Computed values

| Crystal | Space group | System | Theory | Result | measured |
|---|---|---|---|---|---|
| GaAlP2 | P-4m2 | -2% biaxial strain in the (001) plane | PBEsol | cell volume per atom 19.8 Å³/atom | - |
| ordered AlP0.5Sb0.5 | P3m1 | -3% biaxial strain in the (0001) plane | LDA | calculated bandgap energy 0.17 eV | - |
| D022 VAl3 | I4/mmm | +4.5% uniaxial strain along [110] | PET-OMAD-S (machine-learned potential) | E_strained − E_unstrained 20.64 meV per atom; uniaxial normal stress (compression negative) 9.918 GPa | - |
| ordered Sc0.5Al0.5N | R3m | - | PET-OMat-S (machine-learned potential) | cell volume per atom 12.7 Å³/atom | - |
| rutile tin(IV) oxide | P42/mnm | at 8 GPa | PBEsol | Voigt–Reuss–Hill shear modulus 66.78 GPa; Young's modulus (Voigt–Reuss–Hill average) 182.7 GPa; single-crystal elastic constant C11 244.7 GPa; single-crystal elastic constant C12 230.1 GPa; single-crystal elastic constant C13 177.7 GPa | SnO2 (P42/mnm) at ambient pressure: Young's modulus = 263 GPa (298 K), C11 = 261.7 GPa (single crystal), C12 = 177 GPa (single crystal, ultrasonic pulse superposition), C13 = 155.5 GPa (single crystal); SnO2 (cassiterite (rutile structure), P42/mnm) at ambient pressure: shear modulus = 101.8 GPa (298 K, isotropic average) |
| AlB2-type scandium diboride | P6/mmm | +1.5% shear strain between [11-20] and [0001] | PBEsol | EPC constant λ 0.304; electron mean free path (EMFP) at 300 K 13.78 nm | - |
| VNbC | P3m1 | - | LDA+SOC | D(E) averaged from about 0.2 eV below to about 0.2 eV above E_F 0.624 states/eV per atom; average electron speed at the Fermi level 2.304 10⁵ m/s | - |
| ordered K0.75Li0.25I | Pm-3m | - | PBE | formation energy from the elements -1.47 eV atom⁻¹ | - |
| hcp elemental lithium | P63/mmc | - | RPBE | calculated bandgap energy 0.00 eV | Li (phase not stated): band gap = 0 eV (a metal, no gap) |
| Na3AgBr4 | Pm-3m | - | PET-OMAD-S (machine-learned potential) | K_0 30 GPa | - |
| B1 sodium fluoride | - | at 3 GPa | GW (G0W0@PBE) | calculated bandgap energy 11.06 eV | NaF (NaCl structure, Fm-3m) at ambient pressure: band gap = 11.6 eV |
| B1 lanthanum monosulphide | - | +1% biaxial strain in the (001) plane | PBEsol | D(E) averaged from about 0.2 eV below to about 0.2 eV above E_F 0.572 states/eV per atom; average electron speed at the Fermi level 6.914 10⁵ m/s; intraband plasma frequency ω_p (isotropic average) 5.773 eV; basal-plane Drude plasma energy ħω_p 5.723 eV; c-axis Drude plasma frequency 5.872 eV; mean ρ_0 × λ over crystal directions 11.07 10⁻¹⁶ Ω m² | - |